Ba<sub>2</sub>ZrSnO<sub>6</sub> [P4/mmm], (001)-plane biaxial strain: +2.4%
functional: HSE06@PBE
calculated smallest direct gap: 4.117 eV
experiment: unstrained BaZr0.5Sn0.5O3 (alloy, Pm-3m): band gap = 4.2 eV (UV-vis diffuse reflectance at room temperature)

MgCdZn<sub>2</sub>O<sub>4</sub> [P3m1]
functional: revPBE
hole mass (harmonic mean over directions): 0.727 m_e

boehmite (HAlO<sub>2</sub>) [Cmc2<sub>1</sub>], (010)-plane biaxial strain: +0.8%
functional: LDA
volume: 7.6 Å³/atom
experiment: unstrained HAlO2 (Cmc21): volume = 8.16 Å³/atom (diffraction)

ZrTe2 [P-3m1], +0.75% biaxial strain in the (0001) plane
functional: LDA (VWN)
density of states within about 0.2 eV of the Fermi level: 0.336 states/eV per atom
mean Fermi velocity: 5.150 10⁵ m/s

rubidium hydrogen sulphate (RbHSO<sub>4</sub>) [P2<sub>1</sub>/c]
functional: LAK
mean electron effective mass: 0.50 m_e

Cd<sub>3</sub>SSe<sub>2</sub> [Cm]
functional: HSE06@PBE
calculated band gap: 1.50 eV

V2NiGaN [P4/mmm], on the lattice of Mn2NiGaN
functional: PBE
calculated band gap: 0.00 eV

NbTaAl<sub>6</sub> [C2/m]
functional: PBE
volume: 16.0 Å³/atom